Simulation summary

We ran DFT (LDA) on CaB6 (space group Pm-3m) and found that its average volume per atom is 9.8 Å³ per atom. In experiments on it, the volume is 10.17 Å³/atom (diffraction).

We ran DFT (LDA) on Li6MoO6 (space group R-3) (remark: doubtful: it includes the strain energy of another functional's geometry) and found that its enthalpy of formation is -2.38 eV per atom.

When a two-dimensional structure of NbSe2Cl2 (+1% uniaxial strain in its plane, at right angles to a shortest lattice vector) is calculated with DFT-PBEsol, the ionization potential (IP) is 5.20 eV.

When TaNbSe (space group Imma) is calculated with rVV10, the enthalpy of formation is -0.44 eV per atom.